Calculated properties

Formula  Space group  System  Method  Remark  Result  measured
2H-WSSe  -  -  r²SCAN+D3(BJ)  without LO-TO splitting  highest-frequency Γ mode without LO–TO splitting 423 cm-1  WSSe (Janus 2H-type monolayer, P3m1): highest zone-centre phonon 423 cm⁻¹ (monolayer, 10 K, Raman)
ZnSiSb2  P3m1  -  DFT-PBE  -  lattice parameter a 4.318 Å; cell parameter along the c axis 7.093 Å; ρ 4.886 g/cm3; nearest-neighbor distance averaged over all atoms 2.617 Å  -
Al2 As3 B4 N3  No. 38  -  LAK  -  hole eff. mass (directional harmonic avg.) 0.589 m_e  -
As2Se3  -  sheet, +0.8% uniaxial strain along a shortest lattice vector  DFT-PBEsol  -  lattice parameter a 4.183 Å; b 11.98 Å; nearest-neighbor distance averaged over all atoms 2.395 Å; vertical height h between the lowest and highest atoms 2.924 Å; distance from arsenic to the closest atom in its first coordination shell 2.380 Å; longest As bond length in the first coordination shell 2.458 Å  -
rock-salt SrTe  Fm-3m  -1.5% biaxial strain in the (001) plane  GW (G0W0 from PBE)  -  theoretical energy band gap 2.72 eV  unstrained SrTe (Fm-3m): smallest direct gap 3.6 eV (optical spectroscopy)
L21 Co2MnGa  -  +4.5% uniaxial strain along [110]  DFT-PBE  -  average DOS within approximately ±0.2 eV of the Fermi level 0.574 states/eV per atom; mean magnitude of the group velocity on the Fermi surface 1.921 10⁵ m/s; spin polarisation in the vicinity of the Fermi level 70.69 %; largest atomic spin magnetic moment 2.682 Bohr magnetons  unstrained Co2MnGa (L21, Fm-3m): ordered moment 3 μB (for Mn)
S8 Sn3 Ti1  No. 6  -  DFT-r2SCAN  doubtful: it includes the strain energy of another functional's geometry  E_form -0.70 eV/atom  -
ReRu2Si  Fm-3m  on the lattice of CrRu2Si  DFT-PBE  -  net magnetization 0.27 μB per atom  -
β-Fe2PO5  No. 141  -  DFT-r2SCAN  -  cell volume per atom 11.1 Å³/atom  volume 11.08 Å³/atom (293 K, diffraction)
Al1 In2 N8 Sc5  No. 3  -2.25% biaxial strain in the (001) plane  DFT-PBEsol  doubtful  me* 0.44 m_e  -
t-HfO2  -  at 7.5 GPa  GLLB-SC  -  theoretical minimum direct band gap 7.840 eV  HfO2 (monoclinic, P21/c) at ambient pressure: smallest direct gap 5.61 eV (powder, 300 K, diffuse reflectance)
GeSiN2O  P21  +1.5% biaxial strain in the (100) plane  DFT-PBE  -  longest Si bond length in the first coordination shell 1.752 Å; lattice strain perpendicular to the (100) planes -0.848 %  -
Co2 P2 Ti1 Zr1  No. 115  -  PET-OMat-S+D3(BJ) (machine-learned potential)  -  frequency of the lowest Γ-point optical mode (negative values denote imaginary frequencies) 167.2 cm-1  -
Al1 Bi3 O6  No. 146  -  MACE-MPA-0 (machine-learned potential)  without LO-TO splitting  highest-frequency Γ mode without LO–TO splitting 586 cm-1  -
ordered Sc0.5Al0.5N  No. 123  -  DFT-PBEsol  -  hole eff. mass (directional harmonic avg.) 0.263 m_e  -
In1 S3 Sc1  -  sheet  DFT-PBE  -  theoretical energy band gap 1.20 eV  -
Al1 Ga1 Nd2 O6  No. 148  -1.5% biaxial strain in the (0001) plane  DFT-PBEsol  -  largest atomic spin magnetic moment 2.830 Bohr magnetons; ΔE vs. the undeformed cell 6.798 meV/atom; half-trace of the in-plane stress tensor (compression negative) -6.399 GPa  -
ErTaO4  I-4m2  -  DFT-PBE  -  cell volume per atom 14.9 Å³/atom  ErTaO4 (P2/c): volume 12.17 Å³/atom (diffraction)
CsCl-type LaHg  No. 221  -  RPBE  -  theoretical energy band gap 0.00 eV  -
Ni1 S3 Sb1  -  sheet  revPBE  -  CBM depth below vacuum 4.70 eV  -
orthorhombic NiGe  -  -1% uniaxial strain along [010]  DFT-PBE  -  longest Ni bond length in the first coordination shell 2.819 Å; mean transverse strain ε_trans 0.409 %  -
NaCl-type HgO  -  -  r²SCAN+D3(BJ)  -  E_form -0.28 eV/atom  HgO (red, orthorhombic, Pnma): formation enthalpy -90.71 kJ/mol (298.15 K)
10H-SiC  P3m1  -2.4% uniaxial strain along [0001]  EDIP (force field)  -  cell volume per atom 10.2 Å³/atom  unstrained SiC (P3m1): volume 10.34 Å³/atom (diffraction)
Mo1 O9 Te1 W1  No. 156  -  DFT-PBEsol  doubtful: it includes the strain energy of another functional's geometry  E_form -1.48 eV/atom  -